First-principles data

Compound; Space group; Case; lab value; Theory; Remark; Result
Co2Te; Cmcm, #63; -; -; rev-vdW-DF2; -; "unit cell dimension a 3.588 angstrom; lattice parameter b 16.01 angstrom; cell length c 3.620 angstrom; density 7.842 g/cm3; avg. NN distance r_NN 2.429 angstrom"
hexagonal GaP; -; +3.38% [1-100]/[11-20] shear strain; GaP (wurtzite, P63mc): band gap 2.13 eV (nanostructure, 4 K); DD-r2SCANH; -; calculated min. direct gap 2.072 eV
Ta4Nb7; P-1; -1.5% biaxial strain in the (001) plane; -; PBEsol; -; calculated band gap 0.00 eV
Ba2SnTe3; P-3m1, #164; -; -; PET-OMat-S (machine-learned potential); -; compression modulus 31 GPa
CoPtAgAl3; I4/mmm, #139; -; -; PBEsol; -; "polycrystalline transverse sound velocity 2.290 km/s; θ_D from elastic constants 318.9 K"
In5GaAs3Sb3; Pmm2, #25; -; -; PET-OMat-S (machine-learned potential); -; θ_D from elastic constants 210.5 K
C4H12F4O2Se2Sn2; P-1, #2; P = 1 GPa; -; PET-OMat-S+D3(BJ) (machine-learned potential); without LO-TO splitting; highest Γ-point phonon frequency 3108 cm-1
Nb15Co; Cmmm, #65; -; -; SevenNet-0 (machine-learned potential); -; "G_H 13.32 GPa; VRH-averaged elastic modulus E 38.98 GPa; ν_VRH 0.463; longitudinal wave speed c_L in a polycrystal 4.803 km/s; polycrystalline transverse sound velocity 1.255 km/s; θ_D from elastic constants 163.3 K"
LaAgSeSO8; P3m1, #156; under biaxial strain of +2.4% in the (0001) plane, other dimensions fixed; -; HSE06; -; "calculated min. direct gap 5.006 eV; strain energy per atom 5.666 meV atom⁻¹; average in-plane stress (tensile positive) 2.581 GPa"
antiferrodistortive SrTiO3; -; P = 3 GPa; SrTiO3 (perovskite, I4/mcm) at ambient pressure: band gap 3.26 eV (single crystal, 3 K, optical absorption); AM05; -; calculated band gap 1.89 eV
V2Cr2Al5; Immm; -1% biaxial strain in the (001) plane; -; PBEsol; -; "density of states within about 0.2 eV of the Fermi energy 0.750 states/eV per atom; spin polarization P close to the Fermi level -1.60 %; largest on-site spin moment 1.054 μ_B; strain energy per atom 2.597 meV atom⁻¹; average in-plane stress (tensile positive) -2.905 GPa"
SrTa2O6; P4/mmm, #123; under biaxial strain of +2% in the (001) plane, other dimensions fixed; unstrained SrTa2O6 (phase not stated): band gap 4.4 eV (powder); PBEsol; -; calculated band gap 2.01 eV
Ba2CaTaO6; C2/m; -; -; r²SCAN; -; "unit cell dimension a 10.41 angstrom; lattice parameter b 6.004 angstrom; cell length c 6.052 angstrom; density 6.366 g/cm3; avg. NN distance r_NN 2.170 angstrom; lattice angle β of the conventional cell 125.4 deg"
HfZrPtS6; Cm, #8; -; -; r²SCAN; -; m_h* (harmonic average over directions) 0.707 m_e
TaAuGa2; P4/mmm; -; -; HSE12; -; calculated band gap 0.00 eV
ZrMo2SnTe8; P2/m, #10; P = 4 GPa; -; r2SCAN+rVV10; -; average volume per atom 26.1 Å3/atom